Computed values

crystal & space group & case & theory & remark & result & expt. \\
\hline
YBa2Ag3O6 & P4/mmm & at 4 GPa & r2SCAN-L & - & V/N 16 Å3/atom & - \\
scheelite-type BaMoO$_4$ & - & -1.5% isotropic strain within the (001) plane & DFT-HSE06 & - & calculated electronic band gap 5.8 eV & BaMoO4 (I41/a): optical gap 4.43 eV (at an unstated temperature, by optical absorption, on a single crystal) \\
GeTiO3 & P4mm & at 4 GPa & SCAN & - & V/N 12 Å3/atom & - \\
Ni$_3$GaVSe$_8$ & R3m & - & DFT-r2SCAN & doubtful: it includes the strain energy of another functional's geometry & ΔH$_f$ -0.5 eV per atom & - \\
CaGdPTe & R3m & - & DFT-HSE06 & - & effective mass of electrons 0.31 m_0 & - \\
HfAgZn2 & Fm-3m & - & PBEsol+SOC & - & near-Fermi-level density of states (DOS, window half-width ≈ 0.2 eV) 0.465 states/eV per atom; average v$_F$ 5.184 10⁵ m/s; Hill-averaged shear modulus G$_H$ 40.63 GPa; VRH-averaged elastic modulus E 109.8 GPa; C11 151.1 GPa; C12 108.5 GPa & - \\
Bi$_4$Sb$_3$Se & Pm & - & DFT-PBEsol & - & near-Fermi-level density of states (DOS, window half-width ≈ 0.2 eV) 0.499 states/eV per atom; Hill-averaged shear modulus G$_H$ 13.86 GPa; VRH-averaged elastic modulus E 37.48 GPa; Poisson's ratio from the Hill-averaged bulk and shear moduli 0.352; speed of sound (longitudinal, polycrystalline) 2.638 km s⁻¹; transverse elastic wave velocity in the polycrystal 1.261 km s⁻¹ & - \\
SrCu$_3$Si$_4$O$_{12}$ & Im$\bar{3}$ & - & vdW-DF2 & - & ΔH$_f$ -2.1 eV per atom & - \\
CsLiZrF$_6$ & P312 & - & PET-MAD-S 1.6 (machine-learned potential) & - & V/N 18 Å3/atom & - \\
BiSbSeTe$_2$ & C2 & - & DFT-PBEsol & without LO-TO splitting & maximum zone-center phonon frequency (no LO-TO splitting) 177 1/cm & - \\
AlGa & R$\bar{3}$m & -1% isotropic strain within the (0001) plane & OFR2 & doubtful: the k-mesh, or the interpolation on it, may be too coarse & strain-induced change in total energy 2.252 meV atom⁻¹; mean biaxial stress (tension positive) -1.593 GPa & - \\
WSe$_2$ & P$\bar{6}$m2 & P = 8 GPa & HSE06+D3 & - & lattice constant a 3.188 angstrom; c-axis lattice parameter 6.637 angstrom; ρ$_{calc}$ 9.716 g cm⁻³; average nearest-neighbor distance 2.488 angstrom; shortest Se–neighbor distance in the first coordination shell 2.488 angstrom; d$_{max}$ from Se to its first coordination shell 2.488 angstrom & WSe2 (P63/mmc) at ambient pressure: density 9.2 g/cm³ \\
In$_2$GeS$_4$ & I$\bar{4}$m2 & - & DFT (LDA) & doubtful: it includes the strain energy of another functional's geometry & ΔH$_f$ -0.5 eV per atom & - \\
C$_7$H$_{10}$O$_5$ & P1 & - & DFT (LDA) & doubtful & effective mass of electrons 5.20 m_0 & - \\
CsNa2AsSe4 & I-42m & on the lattice of CsNa2SbSe4 & DFT-PBEsol & - & bulk modulus B 15 GPa & - \\
MgGa$_6$Al & P4/mmm & P = 7.5 GPa & HSEsol & - & V/N 16 Å3/atom & - \\
Bi & Pnma & - & optPBE-vdW & doubtful & V/N 36 Å3/atom & Bi (R-3m): volume 35.38 Å³/atom (diffraction) \\
Mg4Hf4Cu3AgCd4 & P-43m & - & PET-MAD-S 1.6 (machine-learned potential) & - & bulk modulus B 97 GPa & - \\
CuGe$_2$Bi$_3$ & Cc & P = 1 GPa & DFT-r2SCAN & - & V/N 30 Å3/atom & - \\
Y4Ag2InGa & R-3m & - & DFT-PBEsol & - & calculated electronic band gap 0.0 eV & - \\
Sn5S2SeTe2 & R-3m & +1.6% biaxial strain in the (0001) plane & DFT-r2SCAN & - & calculated electronic band gap 0.0 eV & - \\
RbLiH$_2$Br$_2$Cl$_2$ & C2 & +1.2% uniaxial strain parallel to [010] & SevenNet-0 (machine-learned potential) & - & V/N 28 Å3/atom & - \\
Mg5VO6 & C2/m & - & MVS & - & effective mass of electrons 0.37 m_0 & - \\
TiMnCo$_6$ & P4/mmm & - & BEEF-vdW & doubtful & calculated electronic band gap 0.0 eV & - \\